Computed values

TiSnS4 in Imma, +1% axial strain in the [010] direction / DFT-LDA / cell volume per atom: 20.4 Å³/atom
InSn in Cmme / rev-vdW-DF2 / cell volume per atom: 28.5 Å³/atom
SrFeNO2 in P4/mmm / DFT (PBEsol) / cell volume per atom: 11.0 Å³/atom
KNiPS4 in P42/mnm, +2% biaxial strain in the (001) plane / PET-OMat-S (machine-learned potential) / cell volume per atom: 28.8 Å³/atom
Sr4Mn6O18I in I23 / PBE+U / cell volume per atom: 13.7 Å³/atom
WMo3S8 in Pmm2, 3 GPa / PET-OMAD-S+D3(BJ) (machine-learned potential) / cell volume per atom: 15.8 Å³/atom
ScTaAl2 in Pmn2_1, (001) biaxial strain, ε = +1% / DFT (PBEsol) / cell volume per atom: 18.5 Å³/atom
Mg3NiO4 in Pm-3m / DFT-LDA (remark: not the ground state) / cell volume per atom: 8.8 Å³/atom
Cd4Se3Te in Cm / bond-order (force field) / cell volume per atom: 29.0 Å³/atom
Ge2Sb2SeSTe3 in Cm, 8 GPa / r2SCAN meta-GGA / cell volume per atom: 25.0 Å³/atom
Ga6SbAs5 in P3m1, (11-20) biaxial strain, ε = +1.5% / DFT (PBEsol) / cell volume per atom: 24.4 Å³/atom
SiWO5 in I4mm / DFT (PBE) / cell volume per atom: 15.1 Å³/atom
18R-ZnS, -0.5% axial strain in the [0001] direction / DFT (PBEsol) / cell volume per atom: 19.2 Å³/atom; vs measured: unstrained ZnS (16-layer polytype, P63mc): volume 19.78 Å³/atom (diffraction)
MoWSe6 in P4mm / DFT (PBE) / cell volume per atom: 37.7 Å³/atom
Pd3AgCu2Sn2 in Pm, (001) biaxial strain, ε = -0.8% / DFT (PBE) / cell volume per atom: 16.3 Å³/atom
Fe2CoNi2 in I4mm, -1.2% uniaxial strain along [001] / MACE-MPA-0 (machine-learned potential) / cell volume per atom: 11.3 Å³/atom